monoclinic ordered Mg0.75Zn0.25O (C2/m), biaxial ε∥ = +0.75%, (100) plane; HSEsol; calculated bandgap: 4.95 eV
trigonal CoAuCu (P3m1), biaxial ε∥ = +3%, (11-20) plane; DFT-HSE06; calculated bandgap: 0.00 eV
tetragonal LaCuGe2Si (I4mm); DFT-HSE06; calculated bandgap: 0.00 eV
trigonal LiInTe2 (P-3m1); PBE0+SOC; calculated bandgap: 1.23 eV [lab value: LiInTe2 (chalcopyrite, I-42d): band gap 1.46 eV]
cubic CaSrGe (F-43m); HSEsol; calculated bandgap: 0.89 eV
trigonal La2SeSHF (P3m1), (1,1) superlattice; SCAN; calculated bandgap: 2.34 eV
rhombohedral ordered Ge0.25Si0.75 (R-3), uniaxial [0001] strain of +0.5%; SG4; calculated bandgap: 0.00 eV
trigonal CsLiTeCl6 (P312); TASK; calculated bandgap: 3.91 eV
cubic MgS2 (Pa-3); DFT-r2SCAN; calculated bandgap: 2.85 eV
tetragonal KLiCdSe2 (I-4m2); r2SCAN0; calculated bandgap: 3.29 eV
orthorhombic HfGaAl (Pmma); r2SCAN+SOC; calculated bandgap: 0.00 eV
monoclinic Cs3KAu2AsP (Pm), biaxial ε∥ = +2%, (001) plane; DFT (LDA); calculated bandgap: 0.76 eV
C11b Cr2Al (I4/mmm); HISS; calculated bandgap: 0.00 eV
orthorhombic ZnSn3O4 (Pmm2); DFT-HSE06; calculated bandgap: 0.89 eV
NiAs-type PtSn (P6_3/mmc), (0001)-plane biaxial strain: +1.5%, cell clamped out of plane; DFT-PBEsol; calculated bandgap: 0.00 eV [lab value: unstrained PtSn (B8_1, P63/mmc): band gap 0 eV (a metal, no gap)]
ZnIn2Se4 (P-42m), -2% biaxial strain in the (001) plane; evGW0@PBEsol; calculated bandgap: 1.86 eV [lab value: unstrained ZnIn2Se4 (I-4): band gap 1.82 eV]